SevenNet-l3i5 (machine-learned potential) run on InGa3O6 [R3] finished: formation energy from the elements = -1.7 eV/atom
DFT (r2SCAN) run on SrCuP (strontium copper phosphide) [P63/mmc], substitutional Se impurity at the P site (Se_P), 1-in-8 replacement (remark: doubtful) finished: density of states N(E) averaged over approximately E_F ± 0.4 eV = 0.202 states/eV per atom
PW91 run on InGa3PBiSb2 [Cm] finished: density of states N(E) averaged over approximately E_F ± 0.4 eV = 0.092 states/eV per atom
BLYP run on bcc Mo(1 1 1) surface, 9.9 Å slab (remark: doubtful: it includes the strain energy of another functional's geometry) finished: surface energy per unit area = 2.3 J/m^2; vs measured: Mo (Im-3m): mean surface energy = 3 J/m²
PBE+D3(BJ) run on SnPt2Se6 (tin platinum selenide) [C2/m], two-dimensional (2D) nanosheet, 1L nanosheet finished: ionisation energy = 5.4 eV
BLYP run on In3AsSb2 [I-4m2], neutral As vacancy (V_As), 30-atom supercell (remark: doubtful) finished: M_tot per cell = 0.000 Bohr magnetons, largest single-site spin moment (m_max) = 0.000 Bohr magnetons
DFT (LDA) run on GeTi3O8 [C222], substitutional N impurity at the O site (N_O) (site 1 of 3), doped with 4.17% nitrogen finished: M_tot per cell = 1 Bohr magnetons, largest single-site spin moment (m_max) = 0.719 Bohr magnetons
MACE-MPA-0+D3(BJ) (machine-learned potential) run on Sr3ZrTi2O9 (strontium zirconium titanium oxide) [P-3m1] finished: compression modulus = 170 GPa